First-principles data

WMoSSe3 [#156], (0001) biaxial strain, ε = -3% by PET-OMat-S+D3(BJ) (machine-learned potential) -> elastic strain energy 25.93 meV per atom, mean in-plane stress σ∥ (positive = tensile) -7.536 GPa
In3Ga2P5 [#160], (0001) biaxial strain, ε = -4.5% by PBEsol -> a-axis lattice constant 3.849 Å, length of lattice vector c 50.85 Å, D_calc 4.876 g/cc, nearest-neighbor distance averaged over all atoms 2.389 Å, minimum first-shell distance around In 2.456 Å, maximum first-shell In–neighbour separation r_max 2.529 Å
Pb2ZrTiO6 [#25], (001) biaxial strain, ε = -0.5% by PBE -> mean atomic volume 14 Å3/atom
InAlO3 [#160] by PBEsol -> static dielectric constant ε0 10
Sc5GaN6 [#12], using the Sc5InN6 cell parameters by PET-MAD-S 1.6+D3(BJ) (machine-learned potential) -> K0 172 GPa
TiO2 [#152], uniaxially strained by +1% along [11-20], zero transverse strain by PBE0 -> calculated smallest valence-to-conduction band gap at the same k-point 5.866 eV [measured: unstrained TiO2 (anatase, I41/amd): smallest direct gap = 3.5 eV]
Ti3Mo3Co7 [R3m], +0.75% biaxial strain in the (11-20) plane by PBEsol -> mean atomic volume 12 Å3/atom
AgAl [R-3m], +2.4% uniaxial strain along [0001] by SevenNet-0 (machine-learned potential) -> mean atomic volume 17 Å3/atom
CdGe2Cl6 [#164] by LDA -> me* 0.46 m0
rock-salt CsBr [Fm-3m], at 3 GPa by PBEsol (remark: without LO-TO splitting) -> highest-frequency Γ mode without LO–TO splitting 104 cm^-1 [measured: CsBr (Pm-3m) at ambient pressure: highest zone-centre phonon = 76.39 cm⁻¹ (measured phonon dispersion)]
Cu [Fm-3m] by WC -> mean atomic volume 11 Å3/atom [measured: volume = 11.81 Å³/atom (diffraction)]
HfPtS2Se2 [#10] by MACE-MPA-0+D3(BJ) (machine-learned potential) -> mean atomic volume 21 Å3/atom
ZrS3 [#11] by PBE+D3(BJ) -> K0 43 GPa
Pd3Ni4Ge4Si [I4mm] by PET-OMat-S (machine-learned potential) -> elastic tensor component C44 2.40 GPa, νH 0.449
AuPd4 [R-3m] by EAM (force field) -> wavenumber of the lowest-lying optical phonon at the Brillouin zone centre (negative if imaginary) 42.03 cm^-1
In4AlPSb4 [#99] by PBEsol -> near-Fermi-level density of states (DOS, window half-width ≈ 0.2 eV) 0.450 states/eV per atom
AlBP2 [#156], (0001) in-plane biaxial strain of +2%, no out-of-plane cell relaxation by r2SCAN -> hole effective mass (harmonic mean over directions) 0.415 m0, elastic strain energy 9.719 meV per atom, mean in-plane stress σ∥ (positive = tensile) 4.768 GPa
Li2CdSnSi2 [#160], using the Li2CdSnGe2 cell parameters by PBE -> near-Fermi-level density of states (DOS, window half-width ≈ 0.2 eV) 0.176 states/eV per atom
TaVSe5 [I4mm] by r2SCAN -> near-Fermi-level density of states (DOS, window half-width ≈ 0.2 eV) 0.448 states/eV per atom, spin polarization near the Fermi level 57.54 %, max. atomic spin moment ms 1.077 μB
In5GaSe6, ultrathin sheet, strained +3% along both in-plane axes by HSE06 -> E_vac − E_VBM 6.3 eV
SnSi9 [#44] by PBE0@PBE (remark: doubtful: the step to a band edge, which was taken from another method's bands, may not hold here) -> calculated VBM–CBM gap 1.3 eV
Pb2CGe [Cm], -3% biaxial strain in the (100) plane by PBEsol -> mean in-plane stress σ∥ (positive = tensile) -2.813 GPa
MgLaGa [#189] by SevenNet-0 (machine-learned potential) -> mean atomic volume 26 Å3/atom [measured: volume = 25.56 Å³/atom (diffraction)]
cubic ZrOS, (001) biaxial strain, ε = +2.25% by r2SCAN -> me* 1.01 m0
CsRbAl2Cl6 [#216] by PET-OMat-S (machine-learned potential) -> GH 8.64 GPa, polycrystalline Young's modulus (Hill) 22.79 GPa, elastic tensor component C11 35.02 GPa, elastic tensor component C12 13.91 GPa, elastic tensor component C44 7.56 GPa, νH 0.319
MoSe2, ultrathin sheet, uniaxial ΔL/L0 = +1.2% along the in-plane direction orthogonal to a shortest lattice vector by PBEsol -> nearest-neighbor distance averaged over all atoms 2.515 Å, height difference Δz between the highest and lowest atoms 3.317 Å, minimum first-shell distance around Mo 2.515 Å, maximum first-shell Mo–neighbour separation r_max 2.525 Å, in-plane transverse strain -0.243 %
NiAs-type NbS [#194], (0001) biaxial strain, ε = +3% by PBEsol -> calculated VBM–CBM gap 0.0 eV
Ba2ZrTiO6 [#38] by PET-MAD-S 1.6+D3(BJ) (machine-learned potential) -> wavenumber of the lowest-lying optical phonon at the Brillouin zone centre (negative if imaginary) 93.04 cm^-1
MoFe [#65] by PBEsol -> total magnetic moment per atom 0.0 μB/atom
Ru2CoNiSi8 [R3m] by r2SCAN -> ΔHf -0.3 eV/atom
CrCl3, ultrathin sheet, strained +1% along both in-plane axes by PBEsol -> E_vac − E_VBM 6.5 eV
Ta2PdS6 [#12] by PBE+D3(BJ) -> mean atomic volume 19 Å3/atom [measured: volume = 19.25 Å³/atom (diffraction)]